DFT results

At the DFT (r2SCAN) level, LiMgAlSe3 (space group #4) shows a calculated least direct gap of 3.57 eV.

According to hybrid DFT (HSE06), K4Zr5O12 (space group #164) has a calculated least direct gap of 4.64 eV and a calculated band gap with spin-orbit coupling of 4.64 eV.

According to hybrid DFT (HSE06), ordered GeSe0.5S0.5 (space group #26) has a calculated least direct gap of 1.62 eV and a calculated band gap with spin-orbit coupling of 1.59 eV. Measurements on GeSe0.5S0.5 (alloy, Pnma) find a smallest direct gap of 1.38 eV (polarised absorption and photoreflectance) and a band gap of 1.38 eV (polarised absorption and photoreflectance).

At the hybrid DFT (HSE06) level, beta-SnSe shows a calculated least direct gap of 0.66 eV and a calculated band gap with spin-orbit coupling of 0.49 eV. Experimentally, SnSe (Pnma) has a band gap of 0.88 eV (polycrystal, 95% dense, UV-Vis-NIR reflectance). Experimentally, SnSe (orthorhombic layered Pmcn, Pnma) has a smallest direct gap of 1.05 eV (300 K, polarised white-light reflection/transmission).

At the r²SCANh level, CuPdAsSe2 (space group #14) shows a calculated least direct gap of 0.18 eV, a density of 6.12 g/cm³ and an energy above competing phases of 119 meV/atom.

According to hybrid DFT (HSE06), AgIn2SbTe2 (space group Cm) has a calculated least direct gap of 0.65 eV.

At the hybrid DFT (HSE06) level, Cu2CdSnTe2S2 (space group Fmm2) shows a calculated least direct gap of 0.56 eV.

At the hybrid DFT (HSE06) level, ordered BeTe0.5Se0.5 (space group #122) shows a calculated least direct gap of 2.93 eV.

At the hybrid DFT (HSE06) level, RbV3O8 (space group #11) shows a calculated least direct gap of 3.61 eV.

At the hybrid DFT (HSE06) level, BaInAlSe4 (space group #125) shows a calculated least direct gap of 2.93 eV and a calculated band gap with spin-orbit coupling of 2.43 eV.

At the hybrid DFT (HSE06) level, BaGa2As2 (space group #14) shows a calculated least direct gap of 1.82 eV.

At the hybrid DFT (HSE06) level, MgFeGaO4 (space group #74) shows a calculated least direct gap of 4.05 eV, a density of 4.80 g/cm³ and an energy above competing phases of 38 meV/atom.

At the hybrid DFT (HSE06) level, LuMgCrS4 (space group #74) shows a calculated least direct gap of 2.60 eV.

At the hybrid DFT (HSE06) level, Lu2Mn2O7 (space group #227) shows a calculated least direct gap of 2.80 eV.

At the hybrid DFT (HSE06) level, Bi2Si2O7 (space group C2/m) shows a calculated least direct gap of 3.54 eV and a calculated band gap with spin-orbit coupling of 3.00 eV.

At the hybrid DFT (HSE06) level, DyBiSe3 (space group Pnma) (remark: 4f levels left out) shows a calculated least direct gap of 1.81 eV.